Formula	Space group	System	experiment	Method	Result
Ca₄Ta₆O₁₉(100)	I23	-	-	r2SCAN meta-GGA	surface energy γ 0.98 J/m2
Ni₅Ge₃	C2/c	-	-	r2SCAN meta-GGA	ρ_calc 8.77 g/cm³; energy above the convex hull of competing phases -3 meV atom⁻¹; atomization energy per atom 4.63 eV atom⁻¹; N(EF) 0.56 per eV per atom
Ca₂ReO₄(AsO₄)	I-4	-	-	r2SCAN meta-GGA	net magnetization 0.00 μ_B/atom
PbSn₃O₈	R-3	-	-	G0W0@r2SCAN (with r2SCAN's spin-orbit coupling added)	computed direct QP gap (G₀W₀+SOC) 1.85 eV; computed difference between the direct and fundamental band gaps (G0W0+SOC) 0.13 eV
Cd₂TeS	P-4m2	-	-	HSE06 with spin-orbit coupling where it matters, over all directions	electron effective mass m* 0.14 m₀
Pb₃Cd₂O₈	P6₃mc	-	-	r2SCANh	net magnetization 0.00 μ_B/atom
Sb₂SiTe₄	R-3m	-	-	HSE06+D3	net magnetization 0.00 μ_B/atom
1T-PdTe₂	-	-	-	Eliashberg theory (on r2SCAN's linear response, with PBEsol's spin-orbit correction)	intrinsic coherence length ξ0 (r²SCAN, SOC-corrected where applicable) 472 nm; λep⟨(ħω)²⟩ in r²SCAN, including any correction for spin–orbit coupling 79 meV²; α²F-weighted log-average phonon energy from r2SCAN, including any correction for SOC 9.8 meV
CaAl2TiN4	R-3m	-	-	HSE06 hybrid DFT	enthalpy of formation -1.31 eV atom⁻¹
Li2Zr5N7	C2/m	-	-	phonons alone in r2SCAN, at 300 K	electron λ_mfp (300 K, r2SCAN) 2.9 nm
RbAg₂I₃	Pmn2₁	-	-	r2SCAN+rVV10, at 0 K, by one route	Ps 13.4 μC/cm²
ReGaSi	P4/nmm	temperature: 300	-	r2SCAN meta-GGA	κL along c at 300 K (r2SCAN-BTE) 10.89 W/(m·K)
K	P6₃/mmc	-	K (Im-3m): resistivity 6.15 μΩ cm (DC)	r2SCAN meta-GGA	resistivity ρ at 300 K 3.4 μΩ·cm
NiSO₄(112)	Cmcm	-	-	r2SCAN meta-GGA	surface energy γ 0.64 J/m2
LaMgSb₂	Pbcm	-	-	optB86b-vdW	cell volume per atom 28.1 A^3/atom
Rb₆PdGe₄Cl₂₄	C2/m	-	-	r2SCAN+rVV10	computed band-gap energy 1.72 eV
BaNi₂P₂	I4/mmm	-	-	r2SCAN meta-GGA	ρ_calc 5.73 g/cm³; energy above the convex hull of competing phases -5 meV atom⁻¹; atomization energy per atom 4.51 eV atom⁻¹; N(EF) 0.66 per eV per atom
Li₄RhB	Immm	-	-	a learned potential, harmonic, on a structure that the potential relaxed and DFT didn't	lowest Γ-point optical phonon frequency from a machine-learned potential (negative if imaginary) -82 cm⁻¹; highest Γ-point phonon frequency without LO-TO splitting (machine-learning potential) 539 cm⁻¹; lowest phonon frequency at cell-doubling wavevectors from a machine-learning potential (negative if imaginary) -141 cm⁻¹; largest imaginary phonon frequency from a machine-learning potential (given as negative, 0 if none) -141 cm⁻¹; MLIP maximum phonon frequency 766 cm⁻¹
Sr₃Al₂Si₃O₁₂	Ia-3d	-	volume 10.96 Å³/atom (diffraction)	r2SCAN0	cell volume per atom 11.0 A^3/atom
Cu₃AgP₈	P2₁/c	-	-	DFT (PBEsol)	enthalpy of formation -0.12 eV atom⁻¹
Bi₂In₂Se₅	P-3m1	-	-	r2SCAN+rVV10	net magnetization 0.00 μ_B/atom
Li2AgTaTe4	P-42m	-	-	r2SCAN meta-GGA	bulk modulus K 14 GPa
Li₈ZrW₆N₁₂	C2/m	-	-	Boltzmann equation in r2SCAN	r2SCAN BTE coherent share of κ_lat at 300 K 1.07 %; average frequency-normalised phonon broadening at 300 K at the r2SCAN level 0.7 %
ZrI₃	Pmmn	-	-	r2SCAN+rVV10	bulk modulus K 14 GPa
Mg₂GaSbN₄(010)	Pc	-	-	r2SCAN meta-GGA	surface energy γ 1.42 J/m2
Sr₂Bi₂ZnTi₃O₁₂(10-10)	R3	-	-	r2SCAN meta-GGA	surface energy γ 1.00 J/m2
TlLaGa₄I₈	I-4	-	-	r2SCAN+rVV10	mean refractive index change per unit pressure 124.46 10⁻³ per GPa; stress-optical constant C_max 98.1 per TPa; maximum acousto-optic figure of merit M2 for longitudinal waves 835.17 10⁻¹⁵ s³/kg; max. Brillouin FOM (n⁷p²/ρv) 5823 10⁻⁹ m² s/kg
ScSe₂	Pnma	-	-	r2SCAN meta-GGA	ρ_calc 4.45 g/cm³; energy above the convex hull of competing phases 142 meV atom⁻¹; atomization energy per atom 4.53 eV atom⁻¹
LaB₃O₆	R3	-	-	HSEsol	enthalpy of formation -2.97 eV atom⁻¹
Sc3HfN4	Cmmm	-	-	r2SCAN meta-GGA	bulk modulus K 230 GPa
Sr₁₈NiTi₆Ge₂O₃₆	Fmmm	-	-	r2SCAN meta-GGA	bulk modulus K 136 GPa
SiC	P63/mmc	-	-	r2SCANh	net magnetization 0.00 μ_B/atom